PBEsol gives AgLiO (space group No. 123) (at 2.5 GPa) a lowest optical-branch frequency at the BZ center (negative for an imaginary mode) of 74.46 cm^-1.
rSCAN predicts that γ-CuBr has a volume per atom of 23 Å^3/atom. In experiments on it, the volume is 23.09 Å³/atom (diffraction).
LDA gives CrFeB₄ (space group No. 187) (under uniaxial strain of +2% in the [11̄00] direction) a DOS within ~0.2 eV of E_F of 0.477 states/eV per atom.
PBEsol predicts that BaCaAu₂Si₂ (space group No. 25) (under uniaxial strain of -4.5% in the [001] direction) (remark: doubtful) has an E_strained − E_unstrained of 14.48 meV per atom.